RhSi2 (#225) by HSE06 hybrid DFT -> formation energy from the elements -0.61 eV atom⁻¹
InAl4P5 (#82) by DFT-LDA -> lowest Γ-point phonon frequency excluding acoustic modes (imaginary reported as negative) 110.9 cm^-1
PbSi3 (P3m1), on the lattice of SnSi3 by WC -> density of states N(E) averaged over approximately E_F ± 0.2 eV 0.179 states/eV per atom, average band velocity magnitude at E_F 3.925 10⁵ m/s
c-BP, uniaxial [001] strain of -3.6%, laterally clamped by GFN1-xTB (tight binding) -> total energy per atom referenced to zero strain 15.19 meV/atom, stress along the uniaxial loading direction (positive for tension) -11.52 GPa
ZrRuNiIn (F-43m) by HSE06 hybrid DFT -> lowest Γ-point phonon frequency excluding acoustic modes (imaginary reported as negative) 154.2 cm^-1
CuGaSe2 (P-4m2) by ωB97X -> theoretical lowest direct band-gap energy E_dir 5.299 eV [measured: CuGaSe2 (I-42d): band gap 1.7 eV (experimental value quoted from Samanta)]
zinc-blende BeSe by GFN1-xTB (tight binding) -> cell volume per atom 17.0 Å3/atom
AlBN2 (#156), biaxial ε_∥ = -1%, (0001) plane by HSEsol -> theoretical E_g 5.33 eV
Ti5Ir (#65) by optB86b-vdW -> density of states N(E) averaged over approximately E_F ± 0.2 eV 1.396 states/eV per atom
Au2Sn (#139) by DFT (PBEsol) -> formation energy from the elements -0.12 eV atom⁻¹
InGaAl2P4 (#111), +2.4% strain applied along the [001] axis by DFT-LDA -> theoretical E_g 1.27 eV
K3HfZr2Te6 (#8) by mTASK -> density of states N(E) averaged over approximately E_F ± 0.4 eV 0.473 states/eV per atom